Q: What does PBE give for hexagonal MoS4Zr (P-6m2, #187)?
A: The calculated bandgap energy is 0.00 eV.

Task: estimate the HSE06@PBE result for ferroelectric LiNbO3 (R3c, #161).
Answer: calculated bandgap energy 5.45 eV
When it is measured, the optical gap is 3.94 eV (ferroelectric, congruent, UV-VIS absorption).

Q: What does GW (G0W0 from PBE) give for tetragonal O2Zr?
A: The calculated bandgap energy is 5.55 eV.
Experimentally, it has a band gap of 5.8 eV (tetragonal).

Task: estimate the HSE06 result for Cu2Al2Se3Te (C2).
Answer: calculated bandgap energy 1.96 eV

Q: What does PBEsol0 give for zinc-blende CdS (biaxially strained by -0.75% in the (111) plane)?
A: The calculated bandgap energy is 2.68 eV.
When unstrained CdS (sphalerite, F-43m) is measured, the band gap is 2.4 eV.

Task: estimate the HSE06 result for rhombohedral Br2Ni (R-3m, #166).
Answer: calculated bandgap energy 3.13 eV
Experiment gives Br2Ni (R-3m) a band gap of 3.5 eV (single crystal, 100 K, photoconductivity).

Task: estimate the HSE06 result for TiSi2O6 (C222).
Answer: calculated bandgap energy 6.00 eV

Task: estimate the r²SCAN+rVV10 result for trigonal Hf2Se6Zr (P-31m, #162) (under 1.5 GPa).
Answer: calculated bandgap energy 0.51 eV

Task: estimate the HSE06@PBE result for orthorhombic As2Ga3P (Imm2, #44) (under +1.12% shear between [010] and [100]).
Answer: calculated bandgap energy 1.70 eV

Q: What does MS2 give for orthorhombic Al2SnZr (Pmm2, #25) (+2% uniaxial strain parallel to [100])?
A: The calculated bandgap energy is 0.00 eV.

Q: What does HSE06 give for orthorhombic O6Pb2SnTi (Pmm2, #25) (biaxially strained by +1.5% in the (001) plane)?
A: The calculated bandgap energy is 3.36 eV.

Task: estimate the GW (G0W0 from PBEsol) result for cubic ClCu (F-43m, #216) (using the CuBr cell parameters).
Answer: calculated bandgap energy 1.22 eV
Measurements on unstrained ClCu (F-43m) find a band gap of 3.4 eV (direct).